Formula	Symmetry	Case	Method	Remark	Highest phonon wavenumber at q = 0 (without LO–TO splitting) [cm-1]	observed
PbCaS2	R-3m	-	MACE-MPA-0 (machine-learned potential)	without LO-TO splitting	240	-
stannite-type HgCu₂GeS₄	-	-	PBEsol	without LO-TO splitting	367	-
HfNi2P2	P-3m1	-	r2SCAN	without LO-TO splitting	383	-
VW₃CN	Imm2, no. 44	-1.5% biaxial strain in the (010) plane	PET-MAD-S 1.6 (machine-learned potential)	without LO-TO splitting	770	-
CdSr₂Se₃	Immm, no. 71	-	MACE-MPA-0 (machine-learned potential)	without LO-TO splitting	150	-
LaZn₂Si₂	P4/mmm, no. 123	-	HSE06	without LO-TO splitting	442	-
smithsonite (ZnCO₃)	R3̄c, no. 167	-1% biaxial strain in the (11-20) plane	PBEsol	without LO-TO splitting	1409	unstrained ZnCO3 (R-3c): highest zone-centre phonon = 1408 cm⁻¹ (powder, Raman)
SnGa₂PdCa	I4mm, no. 107	-	PBEsol	without LO-TO splitting	188	-